## K2NiF4-type Ca$_{2}$GeO$_{4}$ (I4/mmm), biaxially strained by +1.5% in the (100) plane
SCAN results
volume: 12.0 Å³/atom
experimental value: unstrained Ca2GeO4 (Pnma): volume = 14.46 Å³/atom (295 K, diffraction)

## In3GaTeS3 (Pm)
MS-PBEl results
hole mass (harmonic mean over directions): 3.913 m_e

## K$_{4}$Li$_{2}$AlGaP$_{4}$ (I222), at p = 6 GPa
PET-MAD-S 1.6 (machine-learned potential) results
volume: 20.0 Å³/atom

## PtGa (R-3m)
r2SCAN+rVV10 results
density: 12.81 g/cm³
mean distance to the nearest neighbour: 2.502 Å
lattice constant a: 4.086 Å
lattice constant c: 14.24 Å
mean distance from the Ga site to its 7 nearest neighbours: 2.667 Å

## Mg2SnSiAs4 (I-4), +2% biaxial strain in the (100) plane, other dimensions held
mTASK results
calculated band gap: 2.21 eV

## C$_{8}$H$_{6}$ClN (P-1)
rVV10 results
volume: 11.0 Å³/atom

## La$_{2}$Hf$_{2}$SiO$_{9}$ (C2/m), keeping the La$_{2}$Ti$_{2}$SiO$_{9}$ lattice
GW (G₀W₀@r2SCAN) results
calculated band gap: 6.06 eV

## ZnRhSi2 (P4/nmm)
DFT-PBEsol results
density of states within about 0.2 eV of the Fermi level: 0.301 states/eV per atom
shear modulus (Hill average): 37.01 GPa
Young's modulus (Hill average): 102.2 GPa
elastic constant C11: 177.5 GPa
elastic constant C12: 135.6 GPa
elastic constant C13: 89.78 GPa

## VSn$_{2}$SSe$_{5}$ (P3m1)
SCAN+rVV10 results
magnetic moment: 0.11 μB/atom

## CoPd (Pm-3m), keeping the CoNi lattice
AM05 results
magnetic moment: 0.94 μB/atom
experimental value: unstrained CoPd (alloy, Fm-3m): saturation moment per atom = 1.165 μB (magnetic induction)

## Sc$_{6}$TeO$_{12}$ (R-3), at p = 4 GPa
PBE0 results
onset of strong absorption (10 per μm): 7.163 eV
reflectance at 589 nm: 10.40 %
refractive index at 589 nm: 1.952
extinction coefficient at 589 nm: 0.000
refractive index at 193 nm: 2.422
extinction coefficient at 193 nm: 0.033

## WNi$_{7}$ (P-6m2)
SCAN results
density of states within about 0.2 eV of the Fermi level: 0.939 states/eV per atom

## Pt$_{2}$Cu$_{3}$Al$_{5}$ (P4/mmm), [110] axis strained by +3.6%, remaining dimensions unchanged
DFT-HSE06 results
calculated band gap: 0.00 eV

## C5H8NO3PSe (P21/c)
r2SCAN+D3(BJ) results
remark: doubtful
electron effective mass: 8.08 m_e

## Pt$_{3}$FePdNi$_{3}$ (P4mm)
DFT-PBEsol results
magnetic moment: 0.76 μB/atom

## SiCl2F3I (Cmce), at 2 GPa
r2SCAN+D3(BJ) results
longest distance from Cl to its first shell of neighbours: 2.508 Å
change in volume: -11.14 %

## Zr$_{3}$Ti$_{3}$Ir$_{2}$ (R32)
OFR2 results
remark: doubtful: it includes the strain energy of another functional's geometry
formation energy: -0.48 eV/atom

## Mg$_{2}$GdPt$_{9}$ (R-3m)
PBEsol+SOC results
density of states within about 0.4 eV of the Fermi level: 0.677 states/eV per atom
largest spin moment on one atom: 6.716 μB
largest orbital moment on one atom, in size: 0.092 μB

## TmIn$_{3}$ (Pm-3m)
DFT-PBEsol results
lattice constant a: 4.554 Å
density: 9.026 g/cm³
mean distance to the nearest neighbour: 3.220 Å
experimental value: a = 4.455 Å (diffraction)

## Rb$_{2}$PdH$_{6}$ (Fm-3m)
MGGAC results
remark: doubtful
hole mass (harmonic mean over directions): 4.567 m_e

## Fe$_{6}$GaGe (P-6m2), biaxially strained by -3% in the (0001) plane
PET-OMat-S (machine-learned potential) results
energy relative to the unstrained cell: 23.57 meV/atom
mean in-plane stress, positive in tension: -10.16 GPa

## In$_{2}$GaAlP$_{4}$ (R3m), biaxially strained by +0.8% in the (0001) plane
DFT (LDA) results
hole mass (harmonic mean over directions): 0.193 m_e

## MoCo$_{4}$Al$_{5}$ (P4/mmm), biaxially strained by -2% in the (100) plane
DFT-r2SCAN results
remark: doubtful: the average over energy may be far from the value at the Fermi level itself, and can even change the other way
density of states within about 0.2 eV of the Fermi level: 0.550 states/eV per atom

## InS (Pnnm), [001] axis strained by +1.5%, remaining dimensions unchanged
DFT-PBEsol results
remark: doubtful: it relaxed to a cell whose proportions differ from the given one's by over 8%
hole mass (harmonic mean over directions): 0.327 m_e
energy relative to the unstrained cell: 0.833 meV/atom
uniaxial stress, positive in tension: 1.171 GPa

## Ta3HfO8 (Cmmm)
DFT-r2SCAN results
energy relative to the I4/mmm order: 0.011 meV/atom

## HfTiCu (P4/nmm)
OFR2 results
remark: doubtful: it includes the strain energy of another functional's geometry
formation energy: -0.13 eV/atom

## Cd3STe2 (Imm2)
WC results
volume: 30.3 Å³/atom

## Pd$_{5}$SnAs$_{2}$ (Immm)
HSE12s results
calculated band gap: 0.00 eV

## TaCoNiAl$_{5}$ (Pmm2)
DFT-r2SCAN results
formation energy: -0.33 eV/atom

## La$_{3}$SnN$_{2}$ (I4/mmm), at p = 3 GPa
DFT-r2SCAN results
lattice constant a: 4.846 Å
lattice constant c: 12.16 Å
density: 6.552 g/cm³
mean distance to the nearest neighbour: 2.598 Å
shortest distance from Sn to its first shell of neighbours: 3.427 Å
longest distance from Sn to its first shell of neighbours: 4.172 Å

## CdSn$_{3}$S$_{3}$Se (R3m)
DFT-PBEsol results
formation energy: -0.46 eV/atom

## Sn$_{3}$GeN$_{2}$ (P6$_{3}$/mmc)
SOGGA11 results
density of states within about 0.4 eV of the Fermi level: 0.351 states/eV per atom